monoclinic Rh2Cu (No. 10)
functional: DFT (PBEsol)
mean atomic volume: 13.0 Å3/atom

tetragonal Y2MnIr4As3 (No. 115)
functional: HSE06 hybrid DFT
remark: not the ground state
net spin moment: 0.40 Bohr magnetons per atom

Ga2BN3 (Imm2), at 5 GPa
functional: GAM
remark: without LO-TO splitting
ω_max(Γ): 884 cm^-1

UFe4Si4 (I4/m), +1.2% biaxial strain in the (001) plane
functional: MS0
remark: not the ground state
theoretical Eg: 0.00 eV

rhombohedral NiTiO3 (No. 155), R32 order with 12% unlike pairs
functional: r2SCAN meta-GGA
remark: doubtful: the gap is so narrow that the bands may be crossed or inverted
theoretical Eg: 0.12 eV

cubic NiW3 (No. 225)
functional: DFT (PBEsol)
remark: without LO-TO splitting
ω_max(Γ): 193 cm^-1

orthorhombic RbKC2O2 (No. 63)
functional: DFT-LDA
me*: 0.64 m₀

cubic Ca3SiO (No. 221)
functional: HSEsol
theoretical smallest valence-to-conduction band gap at the same k-point: 0.426 eV
experimental value: Ca3SiO (Pnma): band gap = 0.87 eV (powder, diffuse reflectance)

orthorhombic La3Ag2NiGa2Sn (No. 44)
functional: r²SCAN+rVV10
mean atomic volume: 22.9 Å3/atom

ZrTlAl2 (P4/mmm)
functional: vdW-DF2
N(E) within ~0.2 eV of EF: 0.592 states/eV per atom
VRH shear modulus G: 17.46 GPa
Young's modulus (Voigt–Reuss–Hill average): 48.00 GPa
elastic stiffness coefficient c11: 81.16 GPa
elastic stiffness coefficient c12: 69.52 GPa
elastic stiffness coefficient c13: 44.47 GPa

rhombohedral IrCuNi2Al4 (No. 166)
functional: HSE06 hybrid DFT
E_form: -0.71 eV atom⁻¹

tetragonal Na2LiSbSe4 (No. 82)
functional: DFT (PBEsol)
E_form: -0.70 eV atom⁻¹

orthorhombic AgHg2InSe4 (No. 40)
functional: DFT (PBEsol)
E − E(I-42m ordering): 4.982 meV/atom

corundum-type In2O3, +2.25% shear strain between [1-100] and [11-20]
functional: r2SCAN meta-GGA
remark: doubtful
reciprocal of the direction-averaged inverse hole effective mass: 1.608 m₀

monoclinic H4MnO2Cl2 (No. 12), +3% uniaxial strain along [001], other dimensions held
functional: LDA+U
remark: not the ground state
me*: 0.44 m₀

orthorhombic PbMgSe2 (No. 59)
functional: vdW-DF2
theoretical smallest valence-to-conduction band gap at the same k-point: 1.274 eV

hexagonal RbTe (No. 189), at 0.5 GPa
functional: HSE12
theoretical Eg: 1.45 eV

BaOsGeO6 (P312), +3.6% shear strain between [1-100] and [11-20]
functional: DFT (PBEsol)
theoretical Eg: 0.00 eV

orthorhombic Hf3TaAu8 (No. 71)
functional: HISS
N(E) within ~0.4 eV of EF: 0.281 states/eV per atom

RbN3 (R-3m)
functional: HSEsol
me*: 0.92 m₀

rhombohedral MgCd2ZnTe4 (No. 160), -2.25% biaxial strain in the (0001) plane, other dimensions held
functional: PET-OMAD-S (machine-learned potential)
energy relative to the unstrained structure: 9.948 meV/atom
mean in-plane stress σ∥ (positive = tensile): -2.282 GPa

W2ReSSe5 (Cm), +3% biaxial strain in the (001) plane
functional: r²SCAN+D3(BJ)
N(E) within ~0.2 eV of EF: 0.532 states/eV per atom
energy relative to the unstrained structure: 19.31 meV/atom
mean in-plane stress σ∥ (positive = tensile): 4.942 GPa

rhombohedral Tl4MnSnF12 (No. 166)
functional: DFT (PBEsol)
E_form: -2.19 eV atom⁻¹

SnPt2O6 (C2/m)
functional: rev-vdW-DF2
remark: without LO-TO splitting
ω_max(Γ): 575 cm^-1